Computed values

Within r2SCAN meta-GGA, Sn9Ge3Si8 [C2] is found to have an energy of formation of 0.1 eV/atom.

RbAgGaF$_{6}$ [C2, #5] was studied in SevenNet-0 (machine-learned potential) (remark: doubtful), where its energy of formation equals -2.2 eV/atom.

Within r2SCAN meta-GGA, Zr3N [P-31c] is found to have an energy of formation of -1.0 eV/atom.

Within rev-vdW-DF2, SnZnS$_{2}$ [Cm, #8] (remark: doubtful: it includes the strain energy of another functional's geometry) is found to have an energy of formation of -0.6 eV/atom.

Within PET-MAD-S 1.6 (machine-learned potential), A15 triniobium aluminide [Pm$\bar{3}$n, #223] is found to have an energy of formation of -0.2 eV/atom. Experiment gives it a formation enthalpy of -77 kJ/mol, or -0.2 eV/atom (powder, 298 K, Knudsen effusion vapour pressure).

Within HSE06 hybrid DFT, Zn2SnSe3S [Cm] is found to have an energy of formation of -0.6 eV/atom.

Within DFT-LDA, Ni6TiSi4 [P-6m2] (remark: doubtful: it includes the strain energy of another functional's geometry) is found to have an energy of formation of -0.7 eV/atom.

Within DFT (PBEsol), Ta$_{3}$NbB$_{4}$ [Pm$\bar{3}$m, #221] is found to have an energy of formation of -0.7 eV/atom.

Within DFT-LDA, LaSc$_{2}$In$_{3}$ [P4/mmm, #123] (remark: doubtful: it includes the strain energy of another functional's geometry) is found to have an energy of formation of -0.5 eV/atom.

SrTa$_{4}$O$_{11}$ [P6$_{3}$22, #182] was studied in r2SCAN+D3(BJ)-ATM, where its energy of formation equals -3.2 eV/atom.

Within DFT (PBEsol), NiCu$_{3}$Al$_{3}$ [R3m, #160] is found to have an energy of formation of -0.2 eV/atom.

Al$_{5}$NP$_{3}$As [Imm2, #44] was studied in HSE06 hybrid DFT (remark: doubtful: it includes the strain energy of another functional's geometry), where its energy of formation equals -0.7 eV/atom.

In$_{5}$P$_{4}$Sb [Imm2, #44] was studied in MACE-MPA-0 (machine-learned potential), where its energy of formation equals -0.2 eV/atom.

vanadium tetraphosphide (VP$_{4}$) [C2/m, #12] was studied in r2SCAN meta-GGA, where its energy of formation equals -0.4 eV/atom.

WRhPt$_{3}$Ni [Cmcm, #63] was studied in HSE06 hybrid DFT (remark: doubtful: it includes the strain energy of another functional's geometry), where its energy of formation equals -0.1 eV/atom.

Sn$_{2}$Ge$_{8}$Se$_{3}$S$_{3}$Te$_{4}$ [Amm2, #38] was studied in DFT-LDA (remark: doubtful: it includes the strain energy of another functional's geometry), where its energy of formation equals -0.2 eV/atom.

Within optB88-vdW, AgSnAsTe$_{3}$ [P2$_{1}$/m, #11] (remark: doubtful: it includes the strain energy of another functional's geometry) is found to have an energy of formation of -0.1 eV/atom.

LaAuZn$_{2}$Ge [I4mm, #107] was studied in DFT (PBEsol), where its energy of formation equals -0.6 eV/atom.

Within r2SCAN meta-GGA, InGa$_{2}$Sb$_{3}$ [C222$_{1}$, #20] (remark: doubtful: it includes the strain energy of another functional's geometry) is found to have an energy of formation of 0.0 eV/atom.

Eu$_{5}$Pd$_{2}$ [C2/c, #15] was studied in r2SCAN meta-GGA (remark: doubtful: it includes the strain energy of another functional's geometry), where its energy of formation equals -0.5 eV/atom.

SrNi$_{2}$ZnF$_{8}$ [Cmmm, #65] was studied in r2SCAN meta-GGA, where its energy of formation equals -2.7 eV/atom.

Ba2ScBiO2Te3 [Cm] was studied in DFT (PBEsol), where its energy of formation equals -1.8 eV/atom.

Sc$_{3}$Fe$_{8}$Ga [R3m, #160] was studied in BLYP (remark: doubtful: it includes the strain energy of another functional's geometry), where its energy of formation equals -0.2 eV/atom.

Within HSE06 hybrid DFT, Y$_{3}$LuSi$_{4}$ [Cm, #8] is found to have an energy of formation of -0.9 eV/atom.